Simulation summary

α-quartz germanium dioxide(0001) slab, 9.6 Å thick by PBE+D3(BJ) -> E$_{vac}$ − E$_{VBM}$ 8.27 eV
rutile titanium dioxide(100) slab, 9.3 Å thick by PBE -> E$_{vac}$ − E$_{VBM}$ 7.68 eV [measured: TiO2 (P42/mnm): ionisation energy 7.36 eV (single crystal, (001) face, photoelectron spectroscopy)]
InGaSeTe [Cm], 2D slab, 2-layer slab by HSE06@PBE (remark: doubtful) -> E$_{vac}$ − E$_{VBM}$ 5.41 eV
cubic titanium disulfide(001) slab, 4.8 Å thick by PBE -> E$_{vac}$ − E$_{VBM}$ 6.03 eV
β-Sn3N4 [P63/m], (0001) surface, 3.4 Å film by HSE06 -> E$_{vac}$ − E$_{VBM}$ 6.85 eV [measured: Sn3N4 (Fd-3m): ionisation energy 5.9 eV (film)]
Zn$_{2}$SO(010) slab [Cm], 15.6 Å thick by PBEsol -> E$_{vac}$ − E$_{VBM}$ 6.11 eV
ilmenite magnesium metastannate(11-20) slab, 5.2 Å thick by PBE+D3 -> E$_{vac}$ − E$_{VBM}$ 6.83 eV
ferroelectric orthorhombic hafnium oxide(100) slab, 7.8 Å thick by PBEsol -> E$_{vac}$ − E$_{VBM}$ 7.23 eV
MgCd$_{2}$SeTe$_{2}$(11-20) slab [P3m1], 8.9 Å thick by LDA -> E$_{vac}$ − E$_{VBM}$ 5.73 eV
CdZnTe$_{2}$(11-20) slab [R3m], 9.0 Å thick by HSE06@PBE -> E$_{vac}$ − E$_{VBM}$ 5.75 eV
GaAl$_{3}$O$_{6}$(11-20) slab [R-3], 7.3 Å thick by PBEsol -> E$_{vac}$ − E$_{VBM}$ 7.74 eV
wurtzite aluminum phosphide(10-10) slab [P6$_{3}$mc], 6.7 Å thick by PBE -> E$_{vac}$ − E$_{VBM}$ 5.76 eV